{"formula": "Ti8MoC6Sb2", "sg": "Cm", "xc": "PBEsol", "calculated density [g cm⁻³]": 5.89, "signed distance to the hull of all other phases (positive above) [meV per atom]": 26, "DOS at the Fermi level [per eV per atom]": 0.52}
{"formula": "AcIrSe3", "sg": "Pnma", "xc": "r2SCAN", "B0 [GPa]": 84}
{"formula": "Cu2GaS3", "sg": "Imm2", "xc": "r2SCAN", "calculated bandgap energy [eV]": 0.00}
{"formula": "Pt7RhO15Cl", "sg": "R3", "xc": "B3LYP", "magnetization M [μB/atom]": 0.00}
{"formula": "Li3V4O12", "sg": "P-1", "xc": "r²SCAN+rVV10", "average volume per atom [Å3/atom]": 9.9}
{"formula": "CuSbTe", "sg": "Pnma", "case": "(100) surface", "xc": "r2SCAN", "E_vac − E_VBM [eV]": 4.27}
{"formula": "PaVO5", "sg": "Pnma", "xc": "r2SCAN", "average volume per atom [Å3/atom]": 16.8}
{"formula": "Sr15SnW8O40", "sg": "P1", "xc": "r²SCANh", "ΔEf [eV atom⁻¹]": -2.87}
{"formula": "NaLi2Ge3SeS5", "sg": "P-1", "xc": "HSE06", "calculated direct band gap [eV]": 2.90, "calculated density [g cm⁻³]": 2.91}
{"formula": "Rh5Ge3", "sg": "P-3m1", "case": "(0001) surface, another cut", "xc": "r2SCAN", "γ_surf [J/m2]": 1.40}
{"formula": "NaLiCd2Al2F12", "sg": "P321", "xc": "a hybrid's calculation of manganese's light (HSE06 ΔSCF on r²SCAN+U's structure, scaled to measurement)", "Eem(Mn²⁺) [eV]": 2.29}
{"formula": "NaCuO2", "sg": "Cmcm", "case": "(110) surface", "xc": "r²SCAN+U+rVV10", "γ_surf [J/m2]": 0.41}
{"formula": "Chevrel-phase CeMo6Se8", "sg": "R-3", "xc": "r2SCAN", "remark": "the magnetic order is undecided", "maximum on-site magnetic moment [Bohr magnetons]": 1.00, "μ_0M_s [T]": 0.02, "magnitude of the spin polarisation P at the Fermi energy [%]": 4, "energy of the lowest non-ferromagnetic order relative to the ferromagnetic state [meV per magnetic atom]": 0.0}
{"formula": "BC18O2F15", "sg": "P-1", "xc": "r²SCAN+rVV10", "magnetization M [μB/atom]": 0.00}
{"formula": "LiGe4Se", "sg": "P-3m1", "xc": "r²SCAN+rVV10", "average volume per atom [Å3/atom]": 22.1}
{"formula": "SnOF2", "sg": "Cmcm", "xc": "r²SCAN+rVV10", "magnetization M [μB/atom]": 0.00}
{"formula": "Be3AsN", "sg": "Pm-3m", "case": "neutral vacancy on the N sublattice, N-rich", "xc": "r2SCAN", "formation enthalpy [eV]": 3.45}
{"formula": "LaMgPdGe2", "sg": "I-4m2", "xc": "r2SCAN", "average volume per atom [Å3/atom]": 20.3}
{"formula": "Ca2RhH6", "sg": "Fm-3m", "xc": "r2SCAN", "magnetization M [μB/atom]": 0.00}
{"formula": "CdGeN2", "sg": "I-42d", "xc": "r2SCAN", "hydrogenic donor binding energy [meV]": 15.5, "aB* of a hydrogen-like donor [Å]": 39.8, "static relative permittivity εr screening a point charge": 11.7}
{"formula": "PbAsO2Cl", "sg": "P212121", "xc": "r2SCAN", "calculated density [g cm⁻³]": 5.80, "signed distance to the hull of all other phases (positive above) [meV per atom]": -3, "atomization energy per atom [eV atom⁻¹]": 3.91}
{"formula": "KSc3In2Se6", "sg": "C2/m", "xc": "r²SCAN+rVV10", "average volume per atom [Å3/atom]": 25.2}
{"formula": "InVO4", "sg": "Cmcm", "xc": "r2SCAN", "B0 [GPa]": 87, "lab value": "bulk modulus 69 GPa (CrVO4-type)"}
{"formula": "Li7Ti4O12", "sg": "P2/m", "xc": "r²SCAN+U", "remark": "the magnetic order is undecided", "magnetization M [μB/atom]": 0.04}